Computed values

We ran HSE06 on the (100) surface of AlB2As3 (space group I-4m2) (8.9 Å film) (remark: doubtful: so small a gap may close between the k-points) and found that its calculated energy band gap is 0.0 eV. When a neutral Zn vacancy (V_Zn) (site 1 of 3) in ZnHgSTe (space group P3m1, no. 156) (36-site supercell, all Δμ = 0 relative to the elemental phases) is calculated with LDA (remark: doubtful: it includes the strain energy of another functional's geometry), the ΔEf is 2.3 eV. When an Al2Ga2Co3(10-11) slab (space group R-3m, no. 166) (10.2 Å thick layer) is calculated with BEEF-vdW, the calculated energy band gap is 0.0 eV. We ran LDA on Ru2TiSi (space group Fm-3m, no. 225) and found that its calculated energy band gap is 0.0 eV. Experimentally, Ru2TiSi (Fm-3m) has a band gap of 0.24 eV (polycrystal).